trigonal C₃HfN₃V₅ (P3m1, No. 156) was studied in AM05, where its computed band gap equals 0.0 eV.

Within MS-B86bl, orthorhombic HfN₃Ti₂ (Immm, No. 71) (at the lattice parameters of Ti₂NbN₃) is found to have a computed band gap of 0.0 eV.

Within HSE12+SOC, MgScRh4 (F-43m) (on the lattice of MgLaRh4) is found to have a computed band gap of 0.0 eV.

Within vdW-DF2, SrSnS2 (R-3m) (on the lattice of SrPbS2) is found to have a computed band gap of 1.4 eV.

Within r²SCAN, orthorhombic Co₂MoNb (Cmmm, No. 65) is found to have a computed band gap of 0.0 eV.

3R-gallium selenide was studied in SCAN+rVV10, where its computed band gap equals 1.2 eV. Measurements on GaSe (R3m) find a band gap of 2.0 eV.

tetragonal FKRb₂Te (P4/mmm, No. 123) was studied in HSE06, where its computed band gap equals 3.0 eV.

C4O6 (P21/c) (at 8 GPa) was studied in rVV10, where its computed band gap equals 3.4 eV.

Within M06-SX, rhombohedral NaS₂Sc (R3m, No. 160) is found to have a computed band gap of 3.1 eV.

Within DD-RSH-CAM, trigonal Cl₆InK₂Li (P3̄m1, No. 164) is found to have a computed band gap of 7.1 eV.

Within revPBE0, InAl2N3 (Imm2) (+3.6% biaxial strain in the (001) plane, other dimensions held) is found to have a computed band gap of 3.4 eV.

Within HSE06+D3, triclinic S₄VY (P1̄, No. 2) (P = 3 GPa) is found to have a computed band gap of 2.2 eV.

hexagonal Al₃PtSn₂Y₃ (P6̄2m, No. 189) was studied in optB88-vdW, where its computed band gap equals 0.0 eV.

hexagonal BaGeSi (P6̄m2, No. 187) was studied in r²SCAN, where its computed band gap equals 0.0 eV.

orthorhombic AuC₂N₃ (Cmcm, No. 63) (+1.2% (001) biaxial strain) was studied in HSE06+D3, where its computed band gap equals 3.7 eV.

tetragonal AlKO₄Si (I4̄, No. 82) was studied in HSE06, where its computed band gap equals 6.4 eV.

Within r²SCAN, orthorhombic dititanium carbide (Pnnm, No. 58) (at the lattice parameters of Sc₂C) is found to have a computed band gap of 0.0 eV.

rhombohedral Ga₂N₅Sc₃ (R3̄m, No. 166) (at the lattice parameters of Sc₃In₂N₅) was studied in HSE06, where its computed band gap equals 2.1 eV.

hexagonal zinc sulphide (P6₃mc, No. 186) was studied in PBEsol0, where its computed band gap equals 3.9 eV. Experimentally, ZnS (cubic, F-43m) has a band gap of 3.67 eV (298 K).

rhombohedral GaLaPdSn (R3m, No. 160) was studied in TASK, where its computed band gap equals 0.0 eV.

Within evGW0@r²SCAN, monoclinic C₂N₂Se₂Sr (C2/c, No. 15) (at the lattice parameters of CaC₂N₂Se₂) is found to have a computed band gap of 5.6 eV.

Within DD-RSH-CAM+SOC, monoclinic AgLaSe₃Sr (C2/m, No. 12) is found to have a computed band gap of 2.0 eV.

rhombohedral AlGaO₂ (R3̄m, No. 166) was studied in PBEsol, where its computed band gap equals 0.0 eV.

triclinic Ga₂In₂S₃Se₂Te (P1, No. 1) was studied in evGW@r²SCAN, where its computed band gap equals 2.6 eV.

Within HSE06, orthorhombic Al₃InP₂Sb₂ (Cmm2, No. 35) is found to have a computed band gap of 1.1 eV.

Within HSE06, Sr2ThCu2S5 (C2/m) is found to have a computed band gap of 1.9 eV.

InSbTe4 (C2/m) was studied in HSE12s+SOC, where its computed band gap equals 0.0 eV.

orthorhombic Ge₄HfNb₃Ta₄ (Amm2, No. 38) was studied in HSE06, where its computed band gap equals 0.0 eV.

Within r²SCANh, trigonal Ca₃S₂Se (P3̄m1, No. 164) (-3.6% (101̄0) biaxial strain) is found to have a computed band gap of 3.0 eV.

Within TASK, tetragonal Ag₂GeHgS₄ (I4̄2m, No. 121) is found to have a computed band gap of 1.1 eV.

orthorhombic cesium nitrate (Pmmn, No. 59) (+2% (100) biaxial strain) was studied in r²SCAN0, where its computed band gap equals 6.3 eV.

Within r²SCAN, monoclinic As₃Be₂PSn₂ (C2, No. 5) is found to have a computed band gap of 1.0 eV.